Simulation summary

crystal & symmetry & case & theory & remark & result & experimental value \\
\hline
AuPd2Sn4 & R-3m & neutral Sn-on-Au antisite defect, 28-atom supercell, elemental reference states & rev-vdW-DF2 & doubtful: it includes the strain energy of another functional's geometry & E_f 0.94 eV & - \\
Ba2GaMg2 & C2/c & - & LDA & - & electronic DOS in a window of about ±0.4 eV centered on the Fermi energy 0.742 states/eV per atom & - \\
Pt2Si2Zr(100) slab & P4/nmm & thickness t = 5.8 Å & r2SCAN & - & average nearest-neighbour interatomic distance 2.490 Å; film thickness (nucleus to nucleus) 4.325 Å; shortest nearest-neighbor distance 2.357 Å & - \\
AuC2GaTi4(11-20) slab & P-6m2 & thickness t = 7.6 Å & AM05 & - & electronic DOS in a window of about ±0.2 eV centered on the Fermi energy 0.689 states/eV per atom & - \\
Fe2La2NP2 & C2/m & - & HSE06 & - & computed bandgap energy 0.00 eV & - \\
Co3Ru2 & P3m1 & Pd atom occupying a Co lattice site (site 4 of 6), 16.7% Pd doping & PBEsol+DMFT & - & maximum PM-phase persistent d-shell moment 1.085 μB; maximum equal-time d-shell moment 1.717 μB & - \\
K2SrCr2O8 & R-3m & neutral Sr vacancy, 52-atom cell & HSE06 & doubtful: the cell's symmetry or starting geometry may have kept it from a lower structure & computed largest energy gap near the Fermi level 3.608 eV; computed highest occupied to lowest unoccupied eigenvalue gap 0.057 eV & - \\
GePt4Si3Ta4 & Cm & - & r2SCAN & - & computed bandgap energy 0.00 eV & - \\
ilmenite-type ZnSiO3 & R-3 & (11-20) surface, 7.1 Å film & HISS & - & computed bandgap energy 5.71 eV & - \\
AgSn & I4/m & - & PBEsol & - & mean atomic volume 21.9 Å³/atom & - \\
As2O8ScY & I-4m2 & neutral As vacancy (site 2 of 2), 36-atom supercell, elemental reference states & r2SCAN & - & E_f 9.09 eV & - \\
Ti3CAsN & P-3m1 & S substituting for N, 1 in 8 & HSE06 & - & electronic DOS in a window of about ±0.4 eV centered on the Fermi energy 0.315 states/eV per atom & - \\
Cu2Te3Ti & P2_1/m & - & r2SCAN+D3(BJ) & - & mean atomic volume 24.0 Å³/atom & Cu2Te3Ti (C2/m): volume = 22.98 Å³/atom (diffraction) \\
CoCu6Pd5Sn4 & Fmmm & - & HSE06 & - & computed bandgap energy 0.00 eV & - \\
NbO3Sr & I4/mcm & neutral Nb vacancy, calculated in a cell of 30 atoms & optB88-vdW & - & electronic DOS in a window of about ±0.4 eV centered on the Fermi energy 0.101 states/eV per atom & - \\
CoHf2V3 & R-3m & neutral Co vacancy, calculated in a cell of 24 atoms & HSE06 & doubtful: the average over energy may be far from the value at the Fermi level itself, and can even change the other way & electronic DOS in a window of about ±0.4 eV centered on the Fermi energy 0.790 states/eV per atom & - \\